{"compound": "hexagonal Be3La2P4", "space_group": "P-6m2, hexagonal", "method": "AM05", "remark": "doubtful", "Voigt–Reuss–Hill shear modulus [GPa]": 30.75, "Hill-averaged Young's modulus [GPa]": 80.21, "elastic stiffness constant C11 [GPa]": 119.6, "elastic stiffness constant C12 [GPa]": 61.37, "elastic stiffness constant C13 [GPa]": 32.65, "elastic stiffness constant C33 [GPa]": 124.2}
{"compound": "hexagonal MnB2", "space_group": "P6/mmm, hexagonal", "system": "biaxial ε∥ = +2.25%, (0001) plane", "method": "PBEsol", "out-of-plane strain ε⊥ for the (0001) orientation [%]": -1.678}
{"compound": "monoclinic EuSrO2", "space_group": "P2/m, monoclinic", "method": "PBE", "minimum distance from O to its nearest neighbors [Å]": 2.527, "distance from O to its farthest first-shell neighbor [Å]": 2.604}
{"compound": "orthorhombic Pb3GeSn2", "space_group": "Imm2, orthorhombic", "system": "sheared by +4.5% between the [100] and [010] axes", "method": "PBE+D3", "theoretical bandgap [eV]": 0.00}
{"compound": "monoclinic Sn2Ge3SiN8", "space_group": "Cm, monoclinic", "system": "biaxial ε∥ = +1%, (001) plane", "method": "HSE06@PBE", "theoretical minimum direct band gap [eV]": 2.224}
{"compound": "hexagonal WRuSi", "space_group": "P-62m, hexagonal", "method": "PBE", "remark": "doubtful: the average over energy may be far from the value at the Fermi level itself, and can even change the other way", "N(E) within ~0.2 eV of EF [states/eV per atom]": 0.939}
{"compound": "cubic RuSi", "space_group": "F-43m, cubic", "method": "revPBE", "remark": "doubtful: the cell is unstable against strain in DFT", "Voigt–Reuss–Hill shear modulus [GPa]": 6.44, "Hill-averaged Young's modulus [GPa]": 19.01}
{"compound": "tetragonal Sc3Ga2N5", "space_group": "I4/mmm, tetragonal", "system": "(100) plane strained biaxially by +3%, remaining dimensions unchanged", "method": "PBEsol", "strain energy Es [meV/atom]": 29.33, "mean biaxial stress (tension positive) [GPa]": 14.12}
{"compound": "hexagonal PbGe", "space_group": "P63mc, hexagonal", "method": "MACE-MPA-0 (machine-learned potential)", "remark": "without LO-TO splitting", "highest Γ-point phonon frequency [1/cm]": 161}
{"compound": "CoPtNi2Si4", "space_group": "Pm", "system": "+1% uniaxial strain along [001]", "method": "r2SCAN", "unit-cell parameter a [Å]": 5.179, "unit-cell parameter b [Å]": 3.349, "lattice constant c [Å]": 5.843, "volumetric mass density [g/cc]": 7.927, "average nearest-neighbour interatomic distance [Å]": 2.297, "minimum distance from Ni to its nearest neighbors [Å]": 2.241}
{"compound": "HfTa2C3", "space_group": "C2/m", "method": "PBE", "unit-cell parameter a [Å]": 5.540, "unit-cell parameter b [Å]": 9.599, "lattice constant c [Å]": 5.551, "volumetric mass density [g/cc]": 13.75, "average nearest-neighbour interatomic distance [Å]": 2.252, "conventional unit-cell parameter β [degrees]": 109.4}
{"compound": "rhombohedral PbZnSeTe", "space_group": "R3m, rhombohedral", "method": "PBEsol", "volume [Å^3/atom]": 25.4}
{"compound": "InP", "space_group": "P-6m2", "experiment": "InP (F-43m): volume 25.27 Å³/atom (diffraction)", "method": "GFN1-xTB (tight binding)", "volume [Å^3/atom]": 20.8}
{"compound": "W2Mo2S5Se3", "system": "2D sheet", "method": "LDA", "remark": "doubtful", "directionally averaged hole effective mass (harmonic mean) [m_0]": 3.599}
{"compound": "tetragonal NbWRh3Co3", "space_group": "P-4m2, tetragonal", "method": "SevenNet-0 (machine-learned potential)", "remark": "without LO-TO splitting", "highest Γ-point phonon frequency [1/cm]": 194}
{"compound": "trigonal LaIBr", "space_group": "P-3m1, trigonal", "system": "10% unlike-species pairs, P-3m1 ordering", "method": "PBE+D3(BJ)", "energy per atom referenced to the P-6m2 atomic arrangement [meV/atom]": -2.005}
{"compound": "orthorhombic VTa3Si4", "space_group": "Pmm2, orthorhombic", "method": "PET-OMAD-S (machine-learned potential)", "volume [Å^3/atom]": 14.9}
{"compound": "tetragonal Pb3Zr2SnO9", "space_group": "P4/mmm, tetragonal", "system": "at 3 GPa", "method": "HSE06@PBE", "theoretical bandgap [eV]": 3.56}
{"compound": "trigonal WSSe", "space_group": "P-3m1, trigonal", "experiment": "WSSe (P3m1): optical gap 1.84 eV (film, 1 layer, photoluminescence band centre)", "method": "PBE+D3(BJ)", "theoretical bandgap [eV]": 0.22}
{"compound": "AlInGa2O6", "space_group": "P-3m1", "method": "PBEsol", "volumetric mass density [g/cc]": 5.858, "average nearest-neighbour interatomic distance [Å]": 1.961, "unit-cell parameter a [Å]": 3.211, "lattice constant c [Å]": 11.97, "average Al-site bond length (6 nearest neighbors) [Å]": 2.052}
{"compound": "orthorhombic Ba5MoMn4O15", "space_group": "Cmmm, orthorhombic", "method": "PBE+U", "unit-cell parameter a [Å]": 5.759, "unit-cell parameter b [Å]": 28.99, "lattice constant c [Å]": 3.982}
{"compound": "tetragonal Li4NH", "space_group": "I41/a, tetragonal", "method": "PBE", "static dielectric constant": 11.7}
{"compound": "rhombohedral Ga2CS", "space_group": "R3m, rhombohedral", "system": "-2% [0001] uniaxial strain", "method": "PBE", "electron effective mass [m_0]": 0.32}
{"compound": "NaCl-type RbH", "method": "vdW-DF-cx", "directionally averaged hole effective mass (harmonic mean) [m_0]": 0.899}